Computed values

| formula | symmetry | method | result | measured |
|---|---|---|---|---|
| SnS | P1 | DFT-r2SCAN | volume per atom 26.5 Å^3/atom | SnS (Pnma): volume 24.54 Å³/atom (diffraction) |
| orthorhombic Al1 Mg1 Sb1 Te1 | Pmn21 | an optimally tuned hybrid (PBE-based, with a spin-orbit correction) | calculated difference between the minimum direct gap and the fundamental gap with the optimally tuned hybrid functional 0.00 eV | - |
| tetragonal Mg1 Ru1 Sb1 | P4/nmm | a learned potential, Reuss's bound at 300 K, on a structure that the potential relaxed and DFT didn't | MLFF Reuss bound on the bulk modulus at T = 300 K 94.4 GPa | - |
| monoclinic B2 Cs1 O6 V1 | Cc | DFT-r2SCAN | total (electronic + ionic) dielectric constant 8.0 | - |
| trigonal Br2 Ge1 La2 | P-3m1 | DFT-HSE06 | calculated VBM–CBM gap 0.68 eV | - |
| Sn3Se2Br2 | C2/m | r2SCAN+rVV10 | formation energy from the elements -0.57 eV atom⁻¹ | - |
| cubic Bi1 Hg1 Na2 | Fm-3m | r2SCAN+rVV10 | total magnetic moment per atom 0.00 μ_B/atom | - |
| tetragonal Ag1 Au1 F4 | I4/mcm | r2SCAN+rVV10 | calculated E_g (direct) 1.24 eV | - |